Simulation summary

- In3AlAs2Bi2 [P3m1], keeping the In3AlAs2Sb2 lattice: hybrid DFT (HSE06) calculated E_gap 0.00 eV
- Ga3Al3P5As [P3m1]: DFT-PBEsol C13 39.30 GPa, C33 176.0 GPa, C44 37.28 GPa, polycrystalline Poisson's ratio ν (Hill average) 0.264, hardness (Vickers, empirical estimate) 7.006 GPa, polycrystalline P-wave velocity 6.448 km s⁻¹
- LiZnSbO4 [I-4]: DFT-PBEsol calculated E_gap 1.87 eV
- Ir2Ni [P-3m1], +1% uniaxial strain along [11-20]: DFT (r2SCAN) average transverse strain -0.259 %
- CuAu-ordered Ga0.5Al0.5N, +1.12% [100]/[001] shear strain: hybrid DFT (HSE06) calculated E_gap 4.21 eV
- Na4GaI5 [C2/m]: DFT-PBEsol low-frequency dielectric constant 10.3
- Sn2Cd3Se2Te3 [R3m], keeping the Sn2Ge3Se2Te3 lattice: hybrid DFT (HSE06) calculated E_gap 0.00 eV
- WCu [P4/mmm]: PET-OMat-S (machine-learned potential) E_f 0.37 eV atom⁻¹
- Y2Si [R-3m]: mBEEF mean density of states in a window of roughly ±0.2 eV centred on EF 0.780 states/eV per atom, avg. Fermi velocity vF 2.607 10⁵ m/s
- PrRhSi [P4/nmm]: DFT (r2SCAN) (remark: 4f moments left out) mean density of states in a window of roughly ±0.2 eV centred on EF 0.553 states/eV per atom, spin polarization around the Fermi energy 51.73 %, largest local magnetic moment (spin contribution) 0.105 μB
- GaSe (gallium monoselenide) [C2/m]: DFT (LDA) average volume per atom 23.3 A^3/atom [experimental value: GaSe (P63/mmc): volume 24.13 Å³/atom (diffraction)]
- CsNa2TaS4 [I-42m]: PET-MAD-S 1.6 (machine-learned potential) Voigt–Reuss–Hill shear modulus 9.77 GPa, Young's modulus (Voigt–Reuss–Hill average) 25.75 GPa, C11 44.38 GPa, C12 19.86 GPa, C13 14.59 GPa, C33 31.01 GPa
- wurtzite indium mononitride [P63mc], under uniaxial strain of -2.4% in the [11-20] direction: hybrid DFT (HSE06) calculated min. direct gap 0.669 eV, strain energy per atom 4.572 meV atom⁻¹, uniaxial normal stress (compression negative) -4.345 GPa [experimental value: unstrained InN (P63mc): band gap 0.7 eV (approximate)]
- Ge5C [P21]: HSE12s+SOC calculated E_gap 0.00 eV
- Zn2Ga2Sn2Sb5As [C2]: hybrid DFT (HSE06) (remark: doubtful) calculated E_gap 0.23 eV
- Fr2LuAgI2Br4 [I4/mmm]: hybrid DFT (HSE06) (remark: doubtful: it includes the strain energy of another functional's geometry) ΔE_mix vs. Fm-3m Fr2LuAgBr6 and Fm-3m Fr2LuAgI6 4.537 meV atom⁻¹
- MgCd2SeSTe [Cm]: DFT (r2SCAN) E_f -0.91 eV atom⁻¹
- Ir8CoRu [P4/m]: MACE-MPA-0 (machine-learned potential) bulk elastic modulus 393 GPa
- stannite Cu2HgSnSe4 [I-42m], under uniaxial strain of +0.5% in the [110] direction: SevenNet-l3i5+D3(BJ) (machine-learned potential) average volume per atom 24.5 A^3/atom [experimental value: unstrained Cu2HgSnSe4 (I-42m): volume 24.25 Å³/atom (diffraction)]
- BaGaAlSe4 [P4/nbm], +1.5% (001) biaxial strain: r2SCAN+D3(BJ)-ATM+SOC strain energy per atom 2.411 meV atom⁻¹, average in-plane stress (σxx + σyy)/2 (tensile > 0) 0.875 GPa
- Y3LuNi4Sb4 [P-43m]: hybrid DFT (HSE06) calculated E_gap 0.43 eV
- SrLaZn2Sb2 [P-3m1]: DFT-PBEsol average volume per atom 26.2 A^3/atom
- BaLa2O2 [I4/mmm], keeping the BaY2O2 lattice: BLYP (remark: without LO-TO splitting) ω_max(Γ) 438 cm⁻¹
- SnCo3Ge2 [P6/mmm]: HSE03 calculated E_gap 0.00 eV